Simulation summary

Q: What does PBEsol give for ordered Cs0.75K0.25Cl0.5I0.5 in I4/mmm, No. 139?
A: The mean atomic volume is 47.2 Å^3/atom.

Q: What does r2SCAN give for RuNiSnSi in Pmn21, No. 31?
A: The mean atomic volume is 15.6 Å^3/atom.

Task: estimate the MACE-MPA-0 (machine-learned potential) result for TiMoSi4 in F222, No. 22.
Answer: mean atomic volume 13.7 Å^3/atom

Task: estimate the r2SCAN+D3(BJ) result for InSbSeTe2 in R3m, No. 160.
Answer: mean atomic volume 30.1 Å^3/atom

Q: What does PBEsol give for CoSe in P63/mmc, No. 194?
A: The mean atomic volume is 13.9 Å^3/atom.
Experimentally, it has a volume of 15.12 Å³/atom (diffraction).

Q: What does PBE+D3(BJ) give for orthorhombic SiS2 in Ibam?
A: The mean atomic volume is 23.8 Å^3/atom.
Experimentally, it has a volume of 24.65 Å³/atom (diffraction).

Q: What does MACE-MPA-0 (machine-learned potential) give for PdAuIn4Sb4 in C222, No. 21?
A: The mean atomic volume is 25.9 Å^3/atom.

Q: What does PBEsol give for Hf3GeSi2N8 in Pm?
A: The mean atomic volume is 13.7 Å^3/atom.

Task: estimate the r2SCAN result for TiNbN2 in I41/amd, No. 141.
Answer: mean atomic volume 10.2 Å^3/atom

Q: What does PET-OMat-S (machine-learned potential) give for ordered Sn0.5Si0.5O2 in Cmmm, No. 65?
A: The mean atomic volume is 10.2 Å^3/atom.

Task: estimate the MACE-MPA-0 (machine-learned potential) result for Ga2AlSbAs2 in C2, No. 5.
Answer: mean atomic volume 25.4 Å^3/atom

Task: estimate the PBE result for LiAgS in F-43m, No. 216.
Answer: mean atomic volume 18.1 Å^3/atom